formula; space group; functional; remark; result; lab value
PbSn2I6; R-3m; HSE06 hybrid DFT; -; "computed minimum direct band gap 2.46 eV; computed band gap with SOC 1.88 eV; computed minimum direct band gap with spin-orbit coupling 1.88 eV"; -
Y3PtZn3; Imm2; r2SCAN meta-GGA; -; "first-neighbor distance r(Pt–Zn) 2.53 Å; Zn–Zn nearest-neighbor distance 2.57 Å; first-neighbor distance r(Y–Pt) 2.89 Å; first-neighbor distance r(Y–Zn) 2.98 Å"; -
C6H10FNO4; P-1; r²SCAN + spin-orbit coupling; -; "magnitude of the valence-band spin splitting 0.00 meV; spin-splitting parameter α of the valence band 0.00 eV Å; spin-orbit-induced spin splitting in the conduction band 0.00 meV; CB spin-splitting coefficient α 0.00 eV Å"; -
ilmenite CoTiO3; -; r²SCAN+U; -; maximum integrated spin magnetization within an atomic sphere 2.59 μ_B; ordered moment 3.08 μB (ilmenite, for Co, 1.5 K, neutron powder diffraction)
Sc3Sn; I4/mmm; r2SCAN meta-GGA; -; "Sc-site μ_spin magnitude (incl. SOC) 0.22 μ_B; net spin moment μ_S from a spin-orbit calculation 0.93 μB per formula unit"; -
YbLu2Po4; P2/m; r²SCAN+rVV10; -; "interband ε_2 at 0.5 eV 4.6; interband ε_2 at 0.75 eV 2.8; interband ε_2 at 1 eV 2.1; interband ε_2 at 1.25 eV 1.8; interband ε_2 at 1.5 eV 2.3; interband ε_2 at 2 eV 1.0"; -
AgScTe2; R3m; r²SCAN shifted to the HSE06 gap + spin-orbit coupling; -; "static refractive index n(0) 3.11; optical permittivity ε_opt 9.66; index of refraction n for 589 nm light 3.87; long-wavelength refractive-index anisotropy 0.053; birefringence at 589 nm 0.142; direct absorption onset at α = 1 μm⁻¹ 1.57 eV"; -
HfTaCr; Imma; r2SCAN meta-GGA; metallic, and in good metals electrons carry most of the heat; "ratio of bulk to shear moduli (K/G) 2.59; longitudinal sound velocity v_L 3.90 km/s; v_t 1.97 km/s; mean sound velocity v_m 2.21 km/s; Debye characteristic temperature 251 K; theoretical minimum κ_L 0.64 W/(m·K)"; -
FrGd2CuS4; Cmcm; HSE06 hybrid DFT; -; computed band gap E_g 1.88 eV; -
Sc2Si3; Fdd2; r2SCAN meta-GGA; -; "volume-specific absorption cross-section σ_abs/V of a small sphere in H₂O (400–700 nm) 12 μm²/μm³; volume-specific absorption cross-section σ_abs/V of a small sphere in H₂O (700–1350 nm) 4.1 μm²/μm³"; -
Cu4W3MoO16; P1; HSE06 hybrid DFT; -; max. abs. magnetic moment per Cu atom (within atomic spheres) 0.77 μ_B; -
SrLaPtAu; Amm2; r2SCAN meta-GGA; -; "interband ε_2 at 3 eV 12; interband ε_2 at 5 eV 6.4"; -
BaZnSn4; Cmcm; r2SCAN meta-GGA; -; "volume-specific absorption cross-section σ_abs/V of a small sphere in H₂O (400–700 nm) 13 μm²/μm³; volume-specific absorption cross-section σ_abs/V of a small sphere in H₂O (700–1350 nm) 3.7 μm²/μm³"; -
Sr2Pt3Ga4Sn; P-4m2; r2SCAN meta-GGA; -; "shear elastic modulus 22.5 GPa; Young's modulus 62.4 GPa; Poisson's ratio ν 0.39; volumetric mass density 9.30 g/cm^3; bulk modulus of elasticity 90.3 GPa; Ranganathan–Ostoja-Starzewski anisotropy index 0.14"; -
DyNiGa; Pnma; r2SCAN meta-GGA; -; "C44 41.4 GPa; C55 11.9 GPa; C66 29.0 GPa"; -
CaYCuSeS2; Cmcm; r2SCAN meta-GGA; -; "EFG tensor eigenvalue V_zz for Ca -1.60 ×10²¹ V/m²; η_Q(Ca) 0.57; magnitude of C_Q(Ca) 1.58 MHz; highest pure quadrupole resonance frequency of calcium 0.327 MHz; EFG tensor eigenvalue V_zz for Y 3.63 ×10²¹ V/m²; η_Q(Y) 0.30"; -
Sr2CoRhO6; C2/m; r²SCAN+U; -; "logarithmic derivative of the magnetic moment with respect to volume 0.02; bulk modulus of elasticity 161 GPa"; -
Pt5GaSi; P4/mmm; r2SCAN meta-GGA; -; "⟨V_Bader⟩(Pt) 17.7 Å³; ⟨V_Bader⟩(Ga) 10.5 Å³; ⟨V_Bader⟩(Si) 7.3 Å³"; -
Ti4TaCo5; P4/mmm; r2SCAN meta-GGA; -; ΔE_f -0.36 eV/atom; -
C12H16Cl4CuN2; C2/c; r²SCAN+rVV10; -; "magnitude of C_Q(Cu) 79.8 MHz; highest pure quadrupole resonance frequency of copper 40.1 MHz"; -
Ta2NiAs; Amm2; r2SCAN meta-GGA; -; "unscreened plasma frequency 3.68 eV; v_F,rms 4.27 ×10⁵ m/s; ρ_0λ product 16.2 ×10⁻¹⁶ Ω m²; ω_p,min 3.47 eV; maximum plasma frequency 3.80 eV; resistivity scaling figure of merit ρλ for the best axis 15.6 ×10⁻¹⁶ Ω m²"; -
Fe5CoIr6; C2/m; r2SCAN meta-GGA; -; "ρλ along the worst axis 13.2 ×10⁻¹⁶ Ω m²; degree of transport spin polarisation -21 %"; -
Ba2PdIr3O12; R-3m; r2SCAN meta-GGA; -; "unscreened plasma frequency 1.34 eV; v_F,rms 1.86 ×10⁵ m/s; ρ_0λ product 54.3 ×10⁻¹⁶ Ω m²; ω_p,min 1.14 eV; maximum plasma frequency 1.67 eV; resistivity scaling figure of merit ρλ for the best axis 37.5 ×10⁻¹⁶ Ω m²"; -
La3Pd4As4; Immm; r2SCAN meta-GGA; -; "interband ε_2 at 3 eV 12; interband ε_2 at 5 eV 8.5"; -